DFT results

Formula; Space group; Theory; Volume per atom [Å³/atom]; measured
AcAgPo2; P21/c; DFT-r2SCAN; 34.6; -
PbPtTe; P213; DFT-r2SCAN; 24.7; -
F2KN3P2; Pmn21; DFT-r2SCAN; 13.2; -
CuKS4Y2; Cmcm; r2SCAN+rVV10; 22.4; volume = 22.50 Å³/atom (diffraction)
RbReO4; I-4; DFT-r2SCAN; 18.0; -
Na5PdSb2; R-3m; DFT-r2SCAN; 26.5; -
bismuth arsenate; P21/m; r2SCAN+D4; 14.6; BiAsO4 (P21/c): volume = 13.35 Å³/atom (diffraction)
alpha-ruthenium tetraphosphide; P21/c; DFT-r2SCAN; 15.5; RuP4 (P-1): volume = 15.44 Å³/atom (diffraction)
CuPb3Zr5; P63/mcm; DFT-r2SCAN; 21.8; -
In2MoS2; R3m; r2SCAN+rVV10; 21.7; -
GeK2Se4Ti; I-42m; r2SCAN+rVV10; 27.6; -
Au4Li; I4/m; DFT-r2SCAN; 16.8; -
As2K4Zn; R-3m; DFT-r2SCAN; 36.4; volume = 36.67 Å³/atom (293 K, diffraction)
Lu2NbMoC4; R-3m; DFT-r2SCAN; 12.2; -
KNi2As2; I4/mmm; r2SCAN+rVV10; 19.5; -
In3S4; Fd-3m; r2SCAN+rVV10; 23.8; volume = 22.02 Å³/atom (diffraction)